Calculated properties

compound  symmetry  case  method  remark  result  observed
CoGeO3  R32  -  DFT-r2SCAN  -  elastic constant C44 79.05 GPa; largest single-site spin moment (m_max) 2.593 μ_B; Hill-averaged Poisson ratio 0.331; longitudinal wave velocity of the polycrystalline aggregate 7.287 km/s; isotropic aggregate V_S 3.665 km/s; Debye temperature Θ_D from the average sound velocity 573.0 K  CoGeO3 (C2/c): ordered moment = 4.39 μB (single crystal, for Co, 3 K, single-crystal neutron diffraction)
Ir3Co4Rh  P4mm  -  MACE-MPA-0 (machine-learned potential)  without LO-TO splitting  highest optical phonon frequency at Γ 228 cm^-1  -
Ir7Y4Si6  Im-3m, #229  -  DFT-r2SCAN  -  formation enthalpy -1.10 eV atom⁻¹  -
AgBaN  C2/c, #15  -1.2% uniaxial strain along [010]  PBE0  -  theoretical bandgap energy 1.80 eV  -